{"formula": "lithium nickel manganese oxide (Li₅Ni₃Mn₂O₁₀)", "sg": "No. 1", "xc": "r2SCAN+U", "volume [A^3/atom]": 9}
{"formula": "Ca₄Sb₂O₉", "sg": "No. 165", "xc": "DFT (r2SCAN)", "volume [A^3/atom]": 14}
{"formula": "BaSrNiWO₆", "sg": "No. 129", "xc": "r2SCAN+U", "volume [A^3/atom]": 13}
{"formula": "zirconium gold antimonide (Zr₂AuSb₃)", "sg": "No. 115", "xc": "r2SCAN+rVV10", "volume [A^3/atom]": 23}
{"formula": "La-Ni-Al compound LaNiAl₄", "sg": "No. 51", "xc": "DFT (r2SCAN)", "volume [A^3/atom]": 18}
{"formula": "CuZn2GaS4", "sg": "I-42m", "xc": "DFT (r2SCAN)", "volume [A^3/atom]": 19, "expt.": "volume 19.03 Å³/atom (299 K, diffraction)"}
{"formula": "BaSiTeO₆", "sg": "No. 149", "xc": "hybrid DFT (HSE06)", "volume [A^3/atom]": 14}
{"formula": "strontium silver phosphide (SrAgP)", "sg": "No. 194", "xc": "hybrid DFT (HSE06)", "volume [A^3/atom]": 23, "expt.": "volume 23.09 Å³/atom (diffraction)"}
{"formula": "TlGe₃SbTe₅", "sg": "No. 160", "xc": "r2SCAN+rVV10", "volume [A^3/atom]": 29}
{"formula": "Ba16Hf7TiO32", "sg": "P4/mmm", "xc": "PBE0", "volume [A^3/atom]": 16}
{"formula": "Sc4ZnGa3", "sg": "R-3m", "xc": "DFT (r2SCAN)", "volume [A^3/atom]": 19}
{"formula": "Mg2Ag30F", "sg": "P4/mmm", "case": "no spin", "xc": "DFT (r2SCAN)", "volume [A^3/atom]": 17}
{"formula": "Rb₂ZnGeTe₄", "sg": "No. 121", "xc": "r2SCAN+rVV10", "volume [A^3/atom]": 33}
{"formula": "lanthanum bismuth indium oxide (La₁₆Bi₁₅InO₄₈)", "sg": "No. 146", "xc": "B3LYP", "volume [A^3/atom]": 18}
{"formula": "neodymium aluminum oxide (NdAlO₃)", "sg": "No. 167", "xc": "DFT (r2SCAN)", "volume [A^3/atom]": 11, "expt.": "volume 10.69 Å³/atom (diffraction)"}
{"formula": "silver copper gallium sulfide (Ag₃CuGa₂₀S₃₂)", "sg": "No. 121", "xc": "hybrid DFT (HSE06)", "volume [A^3/atom]": 22}
{"formula": "1T-HfSe2", "sg": "P-3m1", "xc": "rev-vdW-DF2", "volume [A^3/atom]": 25}
{"formula": "Ti", "sg": "No. 213", "case": "NSP calculation", "xc": "DFT (r2SCAN)", "volume [A^3/atom]": 17, "expt.": "Ti (P63/mmc): volume 17.64 Å³/atom (diffraction)"}
{"formula": "potassium calcium iodide (KCaI₃)", "sg": "No. 63", "xc": "DFT (r2SCAN)", "volume [A^3/atom]": 41}
{"formula": "BaB₂O₄", "sg": "No. 161", "xc": "DFT (r2SCAN)", "volume [A^3/atom]": 14, "expt.": "volume 13.72 Å³/atom (298 K, diffraction)"}
{"formula": "gallium aluminum phosphide (GaAl₂P₃)", "sg": "No. 9", "xc": "r2SCAN+rVV10", "volume [A^3/atom]": 20}
{"formula": "thulium magnesium selenide (Tm₂MgSe₄)", "sg": "No. 227", "xc": "r2SCAN+rVV10", "volume [A^3/atom]": 27}
{"formula": "barium magnesium germanide (BaMg₅Ge₂)", "sg": "No. 71", "xc": "DFT (r2SCAN)", "volume [A^3/atom]": 24}
{"formula": "PtSi₃P₂", "sg": "No. 1", "xc": "r2SCAN+rVV10", "volume [A^3/atom]": 17}
{"formula": "strontium bismuth oxide (Sr₃Bi₂O)", "sg": "No. 55", "xc": "r2SCAN+rVV10", "volume [A^3/atom]": 30}
{"formula": "Mg3ZnO4", "sg": "Pm-3m", "xc": "DFT (r2SCAN)", "volume [A^3/atom]": 9}
{"formula": "yttrium hafnium fluoride (YHfF₇)", "sg": "No. 4", "xc": "DFT (r2SCAN)", "volume [A^3/atom]": 15}
{"formula": "Ba₃Bi₂(PO₄)₄", "sg": "No. 15", "xc": "hybrid DFT (HSE06)", "volume [A^3/atom]": 15, "expt.": "volume 14.60 Å³/atom (diffraction)"}
{"formula": "yttrium gallium chromium oxide (Y₂GaCrO₆)", "sg": "No. 14", "xc": "DFT (r2SCAN)", "volume [A^3/atom]": 11}
{"formula": "orthorhombic perovskite SrPbO₃", "case": "NSP calculation", "xc": "DFT (r2SCAN)", "volume [A^3/atom]": 15, "expt.": "SrPbO3 (Pnma): volume 14.54 Å³/atom (diffraction)"}
{"formula": "TbSb₃Se₆", "sg": "No. 11", "xc": "r2SCAN+rVV10", "volume [A^3/atom]": 28}
{"formula": "pyrochlore Ca₂Ru₂O₇", "xc": "DFT (r2SCAN)", "volume [A^3/atom]": 12}